How well do first-principles methods describe Ti4CoBi2 (I4/mcm)?

### Lattice constant c
| source | value | notes |
|---|---|---|
| DFT-PBEsol | 4.807 Å | calculated |
| DFT-PBE | 4.868 Å | calculated |
| expt. | 4.882 Å | X-ray diffraction |

### Lattice constant a
| source | value | notes |
|---|---|---|
| DFT-PBEsol | 10.44 Å | calculated |
| DFT-PBE | 10.6 Å | calculated |
| expt. | 10.506 Å | X-ray diffraction |